HSE06 run on CsSbSe2 (P21/c, monoclinic) finished: V/N = 38 A^3/atom [experimental value: volume 35.65 Å³/atom (diffraction)]
AM05 run on LiEuPSe4 (Ama2, orthorhombic) finished: cell parameter a = 9.679 Å, lattice parameter b = 9.785 Å, lattice constant c = 7.320 Å [experimental value: a = 10.559, b = 10.415, c = 6.492 Å (crystal structure refinement, on the paper's own axes)]
optB88-vdW run on B2 CsCl finished: E_f = -2.3 eV/atom [experimental value: formation enthalpy -2.295 eV/atom (298 K)]
HSE06+D3 run on hcp Hf finished: bulk modulus = 118 GPa [experimental value: bulk modulus 109 GPa]
MS2 run on B2 TlCl finished: cell parameter a = 3.812 Å [experimental value: a = 3.834 Å (CsCl type, 298 K)]
GGA-PBEsol run on CaIrO3 (Cmcm) finished: cell parameter a = 3.172 Å, lattice parameter b = 9.682 Å, lattice constant c = 7.248 Å [experimental value: a = 3.135, b = 9.876, c = 7.295 Å (2 K, diffraction, on the paper's own axes)]
GGA-PBEsol run on crocoite (PbCrO4) finished: E_f = -1.7 eV/atom [experimental value: formation enthalpy -930.9 kJ/mol (298.15 K)]
B3LYP run on B1 SrTe, structure from r2SCAN with the rVV10 vdW correction finished: calculated bandgap = 3.0 eV [experimental value: smallest direct gap 3.6 eV (optical spectroscopy)]
r²SCAN+rVV10 run on MnPS3 (C2/m, monoclinic) finished: E_f = -0.7 eV/atom
PBE0 run on ferroelectric NaNO2 (remark: the highest of several in any direction) finished: LO phonon frequency at Γ = 1476 cm^-1
rev-vdW-DF2 run on YCd4O(BO3)3 (Cm) finished: calculated minimum vertical gap between the valence and conduction bands = 2.17 eV
r²SCAN run on wurtzite-derived Zn2PN3 finished: E_coh = 3.98 eV/atom